Calculated properties

CsFeIO6 [P312, trigonal], at 5 GPa; DFT (r2SCAN); volume: 15 Å³ per atom
CsHg2Sb2Tl [P-3m1, trigonal]; r2SCANh; volume: 36 Å³ per atom
Ge3Hg4Sr [P4/mmm, tetragonal]; HSE12s+SOC; volume: 24 Å³ per atom
BaFeLaO6Ru [P-42c, tetragonal]; DFT (PBEsol) (remark: doubtful); volume: 12 Å³ per atom
pyrolusite (manganese dioxide), +0.75% biaxial strain parallel to (001); hybrid DFT (HSE06); volume: 9 Å³ per atom [observed: unstrained MnO2 (P42/mnm): volume 9.24 Å³/atom (diffraction)]
AuNi2Sn [Ama2, orthorhombic], at 4 GPa; DFT (r2SCAN); volume: 14 Å³ per atom
HfZr4N5 [I4/mmm], +2.4% biaxial strain in the (001) plane; PET-MAD-S 1.6 (machine-learned potential); volume: 13 Å³ per atom
Hf3O12Pb4Ru [P4/mmm, tetragonal]; DFT (r2SCAN); volume: 14 Å³ per atom
Cd2Hg2STe3 [P3m1, trigonal]; MACE-MPA-0+D3(BJ) (machine-learned potential); volume: 33 Å³ per atom
Ir6MnRh [Fmmm, orthorhombic]; DFT (PBEsol); volume: 14 Å³ per atom
InNi2Ti2 [P4/mbm, tetragonal]; DFT (LDA); volume: 14 Å³ per atom
C3H12AlN [R3m, rhombohedral], at 3 GPa; PET-OMat-S+D3(BJ) (machine-learned potential); volume: 8 Å³ per atom